DFT results

PBEsol predicts that rhombohedral Hg2STe (R-3m) (at 3 GPa) has a mean density of states in a window of roughly ±0.2 eV centred on EF of 0.514 states/eV per atom, an average electron speed at the Fermi level of 6.441 10⁵ m/s and an enthalpy difference with respect to the P4/nmm structure of 0.700 meV/atom.
Measurements on Ni0.75Pd0.25 (alloy, Fm-3m) at ambient pressure find a saturation moment per atom of 0.59 μB. PBE gives cubic Ni3Pd (Fm-3m) (at 7.5 GPa) a magnetic moment per atom of 0.5 μ_B/atom.